At the DFT (PBE) level, HfVO$_{4}$ [Cmmm, no. 65] (-0.5% uniaxial strain along [001]) shows a lattice constant a of 6.590 Å, a lattice constant b of 6.668 Å, a lattice constant c of 3.105 Å, a density of 7.143 g/cm³, a mean distance to the nearest neighbour of 1.970 Å and a shortest distance from Hf to its first shell of neighbours of 2.067 Å.

At the AM05 level, TaNb$_{3}$N$_{4}$ [Pmm2, no. 25] (-1% biaxial strain in the (001) plane) shows a density of states within about 0.2 eV of the Fermi level of 0.195 states/eV per atom.

At the GW (G0W0@PBEsol) level, alpha-quartz SiO2 [P3121] shows a computed band gap of 8.83 eV. Experiment gives SiO2 (P3121) a band gap of 9.0 eV (quartz, approximate).

At the vdW-DF level, hafnium zirconate [Pc, no. 7] (-2.4% biaxial strain in the (001) plane) shows a volume of 11.4 Å³/atom.

According to vdW-DF, In$_{3}$Ga$_{3}$As$_{4}$Sb$_{2}$ [Cm, no. 8] has a formation energy of -0.23 eV/atom.

At the PBE+D3(BJ) level, SrAgAs [P6$_{3}$/mmc, no. 194] (+2.4% uniaxial strain along [1-100]) shows a volume of 24.4 Å³/atom. When unstrained SrAgAs (P63/mmc) is measured, the volume is 24.55 Å³/atom (diffraction).

At the PBEsol0 level, PbTe [Fm-3m] (on the lattice of SnTe) shows a computed smallest direct gap of 1.157 eV. When unstrained PbTe (rocksalt, Fm-3m) is measured, the smallest direct gap is 0.32 eV (300 K, direct).

At the DFT (PBEsol) level, Ti$_{3}$NiSi$_{4}$ [Pm, no. 6] (-1.5% biaxial strain in the (100) plane) shows a lattice constant a of 4.987 Å, a lattice constant b of 3.815 Å, a lattice constant c of 5.810 Å, a density of 4.851 g/cm³, a mean distance to the nearest neighbour of 2.419 Å and a shortest distance from Si to its first shell of neighbours of 2.259 Å.

At the PW91 level, In$_{2}$GaAlO$_{6}$ [R3, no. 146] (+3% biaxial strain in the (0001) plane, other dimensions held) shows a computed band gap of 1.68 eV.

According to DFT (PBE), WTiS$_{2}$Te$_{2}$ [P-6m2, no. 187] (at 6 GPa) has a density of states within about 0.2 eV of the Fermi level of 0.470 states/eV per atom, a spin polarisation near the Fermi level of 26.45 % and a largest spin moment on one atom of 0.419 μB.

At the DFT (PBEsol) level, diamond (carbon) (at 8 GPa) shows a shear modulus (Hill average) of 544.0 GPa, a Young's modulus (Hill average) of 1185 GPa, an elastic constant C11 of 1112 GPa, an elastic constant C12 of 164.8 GPa and an elastic constant C44 of 596.5 GPa. In the lab, C (cubic, Fd-3m) at ambient pressure shows a C12 of 125 GPa (single crystal). In the lab, C (diamond, Fd-3m) at ambient pressure shows a shear modulus of 535 GPa (Voigt-Reuss-Hill average), a Young's modulus of 1200 GPa (298 K), a C11 of 1076 GPa (300 K) and a C44 of 576 GPa (single crystal, 298 K, adiabatic).

According to DFT-LDA, the lanthanum ruthenium scandium oxide La2RuScO6 [Fm-3m, no. 225] has a density of states within about 0.2 eV of the Fermi level of 0.435 states/eV per atom, a spin polarisation near the Fermi level of -10.50 % and a largest spin moment on one atom of 0.240 μB.

According to PET-MAD-S 1.6 (machine-learned potential), TaNbMoP$_{3}$ [Amm2, no. 38] (-1% uniaxial strain along [100]) has a volume of 15.3 Å³/atom.

According to DFT-LDA, zinc-blende ZnS (-3.6% biaxial strain in the (001) plane, other dimensions held) has an energy relative to the unstrained cell of 31.15 meV/atom and a mean in-plane stress, positive in tension of -8.021 GPa.

According to DFT (PBEsol), Ga3Ge [P63/mmc] (remark: doubtful: it includes the strain energy of another functional's geometry) has a formation energy of 0.10 eV/atom.

According to GFN1-xTB (tight binding), fcc palladium (at 10 GPa) has a volume of 14.9 Å³/atom. Experimentally, Pd (Fm-3m) at ambient pressure has a volume of 14.71 Å³/atom (diffraction).

At the DFT (PBE) level, InGaAsP [Pmm2] shows a volume of 25.0 Å³/atom.

According to DFT (PBEsol), copper indium oxide [P3m1, no. 156] has a density of states within about 0.2 eV of the Fermi level of 0.447 states/eV per atom and a mean Fermi velocity of 1.883 10⁵ m/s.

According to r2SCAN meta-GGA, TaNb4N5 [P-6m2] (-2.4% biaxial strain in the (11-20) plane) has a strain normal to the (11-20) plane of 1.520 %.

According to r2SCAN meta-GGA, WGeO$_{4}$ [Pnna, no. 52] (+1% biaxial strain in the (010) plane) has a volume of 13.4 Å³/atom.

According to DFT-LDA, AlGaN$_{2}$ [P3m1, no. 156] (-0.5% uniaxial strain along [1-100]) has a hole mass (harmonic mean over directions) of 0.638 m_e, an energy relative to the unstrained cell of 0.264 meV/atom and a uniaxial stress, positive in tension of -1.581 GPa.

At the Stillinger-Weber (force field) level, S1 Se1 Te4 Zn6 [P3, no. 143] shows a shear modulus (Hill average) of 30.07 GPa, a Young's modulus (Hill average) of 79.71 GPa, an elastic constant C11 of 123.0 GPa, an elastic constant C12 of 59.97 GPa, an elastic constant C13 of 50.69 GPa and an elastic constant C33 of 118.0 GPa.

According to DFT (PBEsol), In$_{2}$GaAlS$_{6}$ [P-6m2, no. 187] has a lowest optical phonon at the zone centre (negative if imaginary) of -120.3 cm⁻¹.

According to MACE-MPA-0 (machine-learned potential), antiperovskite Ti$_{3}$AlN (+1.5% biaxial strain in the (001) plane) has a volume of 14.3 Å³/atom.

According to DFT (PBE), Cd4SiS6 [Cc] has a computed smallest direct gap of 1.384 eV. In the lab, it shows a band gap of 2.75 eV (monoclinic).

According to DFT (PBEsol), TiMoH [Cm] (-2% uniaxial strain along [001]) has a density of states within about 0.2 eV of the Fermi level of 0.719 states/eV per atom, a mean Fermi velocity of 3.575 10⁵ m/s, an energy relative to the unstrained cell of 2.463 meV/atom and a uniaxial stress, positive in tension of -3.507 GPa.

At the DFT (PBE) level, TiNbO$_{4}$ [Pca2$_{1}$, no. 29] (-2.4% biaxial strain in the (100) plane) shows a lattice constant a of 9.690 Å, a lattice constant b of 5.200 Å, a lattice constant c of 5.490 Å, a density of 4.917 g/cm³, a mean distance to the nearest neighbour of 1.937 Å and a shortest distance from Ti to its first shell of neighbours of 1.913 Å.

According to optB88-vdW, YSc2InN4 [I-4m2] (+0.75% biaxial strain in the (001) plane) has a volume of 12.9 Å³/atom.

At the DFT-LDA level, HfTa3Si4 [Pmma] shows a volume of 15.6 Å³/atom.

At the optB88-vdW level, yttrium oxide iodide [P4/nmm, no. 129] (on the lattice of BiOI) shows a hole mass (harmonic mean over directions) of 0.756 m_e.

According to r2SCAN meta-GGA, MgCdSn$_{2}$O$_{6}$ [R3, no. 146] (+2% biaxial strain in the (0001) plane) has a computed smallest direct gap of 2.063 eV.

According to DFT (PBEsol), LiW$_{6}$Se$_{8}$ [R-3, no. 148] has a computed band gap of 0.00 eV.